Simulation summary

A neutral Cd vacancy defect (VCd) (site 2 of 3) in Cd3MgSe4 [P3m1] (32-atom supercell, elemental reference states) was studied in PET-OMat-S (machine-learned potential), where its formation energy equals 3.14 eV.
Within DFT-r2SCAN, a (10-10) slab of Al2AgAu2Ca [P-3m1] (7.7 Å thick) is found to have a mean distance to the nearest neighbour of 2.626 Å, a distance between the film's outermost nuclei of 6.158 Å and a shortest distance between two atoms of 2.479 Å.
A Cl substitutional on Se (ClSe) in HgPd5Se [P4/mmm] (1 of 4 replaced) was studied in PET-OMAD-S (machine-learned potential), where its substitution energy equals 1.89 eV.
Within DFT-HSE06, a slab model of the (010) surface of RuCs4O4 (film thickness ~13 Å, plane indexed on the ordered lattice, S replacing the outermost O atoms) (remark: doubtful: the cells may differ in a second way, such as a distortion that only some of them made, so their differences needn't come from the stated change) is found to have a largest spin moment on one atom of 1.162 μB.
Within DFT (LDA), a (010) slab of CoPS [P21/c] (13.4 Å thick) (remark: doubtful: it includes the strain energy of another functional's geometry) is found to have a surface energy of 1.83 J/m².
A neutral Ge vacancy defect (VGe) (site 3 of 3) in PdPt3Ba2Ge4 [P-4m2] (30-atom supercell, elemental reference states) was studied in rMS-RPBEl (remark: doubtful: it includes the strain energy of another functional's geometry), where its formation energy equals 1.38 eV.
A (100) slab of Ni2CoMn [I4/mmm] (6.9 Å thick) was studied in DFT-HSE06 (remark: doubtful), where its work function equals 4.16 eV.
Within DFT-PBEsol, a neutral Zn vacancy defect (VZn) (next to 1 Y, 6 Zn and 7 Zr) in Zn6Zr5Y [Immm] (24-atom supercell) is found to have a density of states within about 0.4 eV of the Fermi level of 0.780 states/eV per atom.
A neutral Ta-on-Cu antisite (TaCu) in Cu4Ta5Ge4 [P-1] (26-atom supercell, elemental reference states) was studied in DFT-r2SCAN, where its formation energy equals 1.47 eV.
Within DFT-PBEsol, Ga2PdRhLa [P4/nmm] is found to have a lowest optical phonon at the zone centre (negative if imaginary) of 54.44 cm⁻¹.
Within DFT-r2SCAN, a neutral Tl vacancy in CsTlO2 [R-3m] (28-atom cell) is found to have a calculated widest gap near the Fermi level of 1.433 eV and a calculated gap between filled and empty levels of 0.000 eV.
Within rVV10, PtZrS3Te [P3m1] (remark: doubtful: the average over energy may be far from the value at the Fermi level itself, and can even change the other way) is found to have a density of states within about 0.4 eV of the Fermi level of 0.273 states/eV per atom.
Within DFT (LDA), Tl2TeCl4IBr [I4] (remark: doubtful: it includes the strain energy of another functional's geometry) is found to have a formation energy of -0.84 eV per atom.
Within DFT-r2SCAN, a slab model of the (001) surface of Pt3RhNb (~8 Å thick ({110} of the parent tetragonal lattice), outermost Nb replaced by V) is found to have a work function of 5.13 eV.
VCo3Ni3 [P63/m] was studied in r²SCAN+rVV10 (remark: doubtful), where its net magnetic moment equals 0.79 μB per atom.
The (100) surface of BaMoO4 [P21/m] (13.8 Å film) was studied in DFT-HSE06, where its calculated smallest direct gap equals 5.771 eV. As measured, bulk BaMoO4 (scheelite, I41/a) has an optical gap of 4.47 eV (powder, ball-milled 30 min at 850 rpm, crystallite size 27 nm, UV-Vis absorption).
A C substitutional on P (CP) in Ni2PO5 [Fddd] (1 of 4 replaced) was studied in PBEsol+DMFT, where its largest lasting moment of a d shell in the paramagnet equals 1.408 μB and its largest instantaneous moment of a d shell equals 1.646 μB.
A Se substitutional on O (Se_{O}) (site 2 of 3) in VSrP2O8 [C2/m] (1 of 24 replaced) was studied in DFT-HSE06 (remark: doubtful: it includes the strain energy of another functional's geometry), where its substitution energy equals 3.65 eV.
Within DFT-PBEsol, a neutral Mg vacancy defect (VMg) in ZnMgSSe [P63mc] (32-atom supercell) (remark: doubtful: the moment doesn't fit the electron count, so bands are partly filled on this k-mesh) is found to have a net spin moment of the cell of 0.535 μB and a largest spin moment on one atom of 0.080 μB.
Ca3La4 [I4/mmm] was studied in r²SCAN+D3(BJ)+SOC, where its density of states within about 0.2 eV of the Fermi level equals 1.227 states/eV per atom.
Within DFT-PBEsol, NpNa3O4 [Fmmm] is found to have a lattice constant a of 6.607 Å, a lattice constant b of 9.626 Å and a lattice constant c of 13.20 Å. In the lab, NpNa3O4 (Fmmm) shows a = 6.673, b = 9.629, c = 13.353 Å (298 K, diffraction, on the paper's own axes).
A Mg substitutional on Zn (MgZn) in Zn2Ca2Sr [P4/mbm] (1 of 12 replaced) was studied in DFT-PBEsol, where its substitution energy equals 0.45 eV.
Within r²SCAN+D3(BJ), Hf2ZrSe4Te2 [Cm] is found to have a formation energy of -1.37 eV per atom.
Cu5Ag [P4/mmm] was studied in EAM (force field), where its volume equals 12.8 Å³ per atom.
A neutral Cu vacancy defect (VCu) in CuAgCs2O4 [Amm2] (32-atom supercell) was studied in DFT-HSE06 (remark: doubtful), where its calculated widest gap near the Fermi level equals 1.115 eV.
A neutral Si vacancy defect (VSi) (site 1 of 2) in La8Si5As [I-4] (28-atom supercell) was studied in DFT-PBEsol, where its density of states within about 0.4 eV of the Fermi level equals 0.811 states/eV per atom.
Within DFT-r2SCAN, La5ScAs2S [Cm] is found to have a bulk modulus of 47 GPa.
Within DFT-r2SCAN, a slab model of the (10-10) surface of Cu2Ti (~7 Å thick, outermost Cu replaced by Co) (remark: doubtful) is found to have a net magnetic moment of 0.30 μB per atom.
Within rVV10, a two-dimensional structure of Ni5AsTe2 [I4/mmm] (2-layer-thick film) is found to have a cleavage energy of 0.59 J/m².
A (010) slab of CaBa2S3 [Immm] (12.3 Å thick) was studied in DFT (LDA), where its calculated smallest direct gap equals 2.081 eV.
BiInTlLaSe4 [P2/m] was studied in SOGGA11, where its bulk modulus equals 31 GPa.
Within DFT-PBEsol, the (100) surface of Co3B [Pnma] (5.1 Å film) is found to have a work function of 4.84 eV.